Simulation summary

Experimentally, CdTe (F-43m) has a highest zone-centre phonon of 141 cm⁻¹ (Raman scattering). DFT (r2SCAN) gives zinc-blende CdTe (remark: without LO-TO splitting) a highest-frequency Γ mode without LO–TO splitting of 137 cm-1. MACE-MPA-0+D3(BJ) (machine-learned potential) gives TaNbO5 in P1, #1 a mean atomic volume of 13.1 A^3/atom. SCAN gives RhGe in Pm-3m, #221 (shear strain of +2.25% between the [110] and [001] directions) a near-Fermi-level density of states (DOS, window half-width ≈ 0.2 eV) of 1.056 states/eV per atom, a mean Fermi speed of 3.774 10⁵ m/s, an energy difference ΔE with respect to the unstrained lattice of 1.041 meV per atom and a shearing stress (τ) of 1.022 GPa. MACE-MPA-0 (machine-learned potential) predicts that Pb2NiWO6 in Fm-3m, #225 (under uniaxial strain of +1% in the [001] direction) has a mean atomic volume of 13.1 A^3/atom. Stillinger-Weber (force field) gives ordered CdS0.5Te0.5 in R3m, #160 a G_H of 26.17 GPa, an aggregate Young's modulus Y (VRH) of 66.59 GPa, a stiffness matrix element C11 of 81.96 GPa, a stiffness matrix element C12 of 30.46 GPa, a stiffness matrix element C13 of 29.95 GPa and a stiffness matrix element C33 of 94.61 GPa. Measurements on SnO2 (P42/mnm) find a volume of 11.92 Å³/atom (diffraction). DFT (r2SCAN) gives alpha-PbO2-type SnO2 in Pbcn a mean atomic volume of 11.9 A^3/atom. LAK predicts that NaKNiF4 in I4mm has a highest spin magnetic moment among all atomic sites of 1.789 Bohr magnetons. rVV10 predicts that W2PtReS8 in P3m1, #156 has a near-Fermi-level density of states (DOS, window half-width ≈ 0.4 eV) of 0.440 states/eV per atom, a spin polarisation near the Fermi level of 6.12 % and a highest spin magnetic moment among all atomic sites of 0.249 Bohr magnetons. DFT-PBEsol predicts that cubic TiS2 in Fd-3m, #227 has a softest optical mode frequency at q = 0 (negative if unstable) of 70.51 cm-1. MACE-MPA-0 (machine-learned potential) predicts that TiHf2C2N in P3m1, #156 has a mean atomic volume of 11.6 A^3/atom. DFT-PBEsol gives In3Cu5O4 in C2, #5 a ΔE_f of -0.44 eV atom⁻¹. SevenNet-0 (machine-learned potential) predicts that a sheet of NbSSe (+1.5% biaxial strain in its plane) has an energy difference ΔE with respect to the unstrained lattice of 4.991 meV per atom and an average in-plane stress (tensile positive) of 1.548 N/m. DFT-PBEsol predicts that ordered ZnS0.8Se0.2 in R3m, #160 (under 3 GPa pressure) has a relative volume change of -3.551 %. EAM (force field) predicts that Fe3PtCo4 in P4/mmm has a softest optical mode frequency at q = 0 (negative if unstable) of 81.17 cm-1. DFT-PBEsol predicts that SrCaMn2O5 in Pmmm has a magnetic moment of 0.76 μB per atom. DFT (LDA) gives ZnZrH6 in R-3m, #166 (under 20 GPa pressure) (remark: doubtful) a near-Fermi-level density of states (DOS, window half-width ≈ 0.2 eV) of 0.079 states/eV per atom. optB88-vdW predicts that Mg2Zn2S3Se in Amm2, #38 ((100)-plane biaxial strain: +1%) has a mean atomic volume of 23.2 A^3/atom. MACE-MPA-0+D3(BJ) (machine-learned potential) gives HfSSe in P3m1, #156 (under uniaxial strain of -3% in the [0001] direction) a softest optical mode frequency at q = 0 (negative if unstable) of 129.8 cm-1. DFT-PBEsol gives Ga2Al2N3P in Pm (remark: doubtful: the gap is so narrow that the bands may be inverted) an electron band mass of 0.22 m₀. revPBE+D3 gives InGaN2 in R3m (+2.25% biaxial strain in the (0001) plane) a mean atomic volume of 14.3 A^3/atom. DFT-PBEsol predicts that CoNiZnSn in P4mm, #99 has a near-Fermi-level density of states (DOS, window half-width ≈ 0.2 eV) of 0.558 states/eV per atom, a spin polarisation near the Fermi level of 5.06 % and a highest spin magnetic moment among all atomic sites of 0.682 Bohr magnetons. optB88-vdW gives ScNbPSe2 in R3m, #160 a ΔE_f of -1.21 eV atom⁻¹. DFT (LDA) gives CdZnO2 in P-4m2 (+0.75% uniaxial strain along [100]) an energy difference ΔE with respect to the unstrained lattice of 0.176 meV per atom and a uniaxial stress (tension positive) of 0.592 GPa. DFT-PBE predicts that NaLi3C2O6 in C2/m (at 8 GPa) has an electron band mass of 1.91 m₀.